With DD-r2SCANH, we obtain for trigonal BaPb2Te3 [P-3m1] ((0001) biaxial strain, ε = +1%) a calculated bandgap of 1.81 eV.

Calculations on CH3F2NOS [P-1] (at 0.5 GPa) with rVV10 yield a calculated bandgap of 4.39 eV.

With PET-OMat-S (machine-learned potential), we obtain for monoclinic Ru4Cu3Al3 [Cm] ((001) biaxial strain, ε = -0.8%) an E(ε) − E(0) of 0.850 meV/atom and an average in-plane stress (tensile positive) of -1.256 GPa.

Calculations on tetragonal HfZrIn6 [P4/nmm] with vdW-DF-cx (remark: doubtful: it includes the strain energy of another functional's geometry) yield an E_f of -0.19 eV atom⁻¹.

As measured, HgS (cinnabar, P3121) has a bulk modulus of 19.4 GPa (powder, compressibility data). Calculations on rock salt mercury(II) sulfide [Fm-3m] with DFT (r2SCAN) yield a compression modulus of 77 GPa.

Calculations on cubic Rb2CuRhF6 [Fm-3m] with DFT (r2SCAN) yield an average electron effective mass of 1.34 mₑ.

With DFT (r2SCAN), we obtain for Ru3Si2B2 [Cmmm] a density of 8.328 g/cm3, a mean NN distance of 2.222 angstrom, a unit-cell parameter a of 2.986 angstrom, a lattice constant b of 17.85 angstrom, a lattice parameter c of 2.851 angstrom and an average of the 14 shortest interatomic distances from the Si site of 2.674 angstrom.

With hybrid DFT (HSE06), we obtain for monoclinic MgCdHg4S6 [Cm] (uniaxial strain ∥ [100]: +0.8%) a calculated bandgap of 1.37 eV.

Calculations on a nanosheet of Ge3S4Se2 with DFT (PBEsol) yield a conduction band minimum below the vacuum level of 5.68 eV.

With DFT (r2SCAN), we obtain for Z phase (NbCrN) a near-Fermi-level density of states (DOS, window half-width ≈ 0.2 eV) of 0.365 states/eV per atom.

With DFT (PBEsol), we obtain for orthorhombic K2TlBr3 [Immm] an E_f of -1.53 eV atom⁻¹.

Calculations on monoclinic Ge3Si7 [Cm] with DFT (r2SCAN) yield an average of the 4 shortest interatomic distances from the Ge site of 2.398 angstrom.

Calculations on Sc8AsP3Te4 [R-3m] (on the lattice of Sc8AsP3Se4) with MS0 yield a calculated bandgap of 0.00 eV.

Calculations on tetragonal Mg3Cu4Al [I4/mmm] with r2SCAN+SOC yield a near-Fermi-level density of states (DOS, window half-width ≈ 0.2 eV) of 0.227 states/eV per atom.

In experiments on UFe3B2 (P6/mmm), the volume is 11.04 Å³/atom (diffraction). Calculations on UFe3B2 [P6/mmm] with DFT (r2SCAN) yield a cell volume per atom of 10.4 Å3/atom.

With DFT (PBEsol), we obtain for rhombohedral In8As7Sb [R3] (uniaxial strain ∥ [11-20]: +3%) an E(ε) − E(0) of 4.861 meV/atom and a σ (uniaxial, tension positive) of 1.983 GPa.

Calculations on tetragonal Au2InGaS4 [I-42m] with DFT (r2SCAN) yield a spectral reflectance at 589 nm of 24.63 %, a refractive index at 589 nm of 2.839, a k (589 nm) of 0.573, a refractive index at 193 nm of 2.205 and a k (193 nm) of 1.763.

Calculations on V2Pd3Zn [P4/mmm] with PET-OMat-S (machine-learned potential) yield a lowest ω_opt(Γ) (< 0 if imaginary) of 78.84 cm-1.

With hybrid DFT (HSE06), we obtain for rhombohedral BaAg2Si [R3m] a cell volume per atom of 26.4 Å3/atom.

With DFT-LDA, we obtain for CsCl-type rhodium aluminide ((001) biaxial strain, ε = +0.75%) a near-Fermi-level density of states (DOS, window half-width ≈ 0.2 eV) of 0.333 states/eV per atom and a mean Fermi speed of 5.021 10⁵ m/s.

Calculations on triclinic ZrVMo2N4 [P-1] with DFT (PBEsol) (remark: doubtful: the cells may differ in a second way, such as a distortion that only some of them made, so their differences needn't come from the stated change) yield a near-Fermi-level density of states (DOS, window half-width ≈ 0.4 eV) of 0.402 states/eV per atom and an energy measured from that of the P2/m ordering with an unlike-pair fraction of 44% of -12.55 meV/atom.

Calculations on trigonal In3Ag2Co2Sb3 [P3m1] (uniaxial strain ∥ [1-100]: -3.6%) with PBEsol+DMFT yield a largest local d moment surviving at long times in the paramagnet of 0.181 μB, a max. instantaneous d moment of 1.366 μB and a QP mass enhancement of 1.231.

With HSE06+BSE, we obtain for monoclinic AgAuBr4 [C2/m] a ground-state direct-exciton binding energy of 0.345 eV, an optical gap (lowest bright exciton) of 1.204 eV and an E_onset (α = 10 μm⁻¹) of 1.059 eV.

Measurements on Ga0.6In0.4P (alloy, F-43m) find an optical gap of 1.85 eV (continuous film 3-3.5 nm thick on GaP(111), ion-implanted and annealed, light absorption edge extrapolation). With mTASK, we obtain for monoclinic In2Ga3P5 [Cm] (uniaxial strain ∥ [010]: -2.4%) a calculated minimum vertical band gap of 2.379 eV.

With PBEsol+DMFT, we obtain for tetragonal Ti4FeAu3 [P4/mmm] a calculated bandgap of 0.00 eV.

Calculations on rhombohedral CBrN [R3m] (lattice fixed to that of CIN) with r2SCAN+D3(BJ) yield a calculated bandgap of 5.65 eV.

Calculations on monoclinic VSCl [C2/m] with LDA (VWN) yield a near-Fermi-level density of states (DOS, window half-width ≈ 0.2 eV) of 0.677 states/eV per atom.

With AM05, we obtain for tetragonal SrLaCu2Ga12 [I4/mmm] a near-Fermi-level density of states (DOS, window half-width ≈ 0.4 eV) of 0.248 states/eV per atom.

Calculations on TaRh [P4/nmm] with DFT (PBEsol) yield an E_f of -0.40 eV atom⁻¹.

Calculations on orthorhombic dipotassium peroxide [Cmce] (uniaxial strain ∥ [100]: +0.75%) with WC yield a calculated bandgap of 2.44 eV.

Calculations on monoclinic CaCdCu4O6 [P2_1/m] with PBEsol+DMFT yield a largest local d moment surviving at long times in the paramagnet of 0.826 μB and a max. instantaneous d moment of 0.932 μB.

In experiments on unstrained KNiF3 (cubic perovskite, Pm-3m), the band gap is 6.2 eV (approximate value). With hybrid DFT (HSE06), we obtain for perovskite potassium trifluoronickelate [Pm-3m] ((001) biaxial strain, ε = +1.5%) a calculated bandgap of 6.19 eV.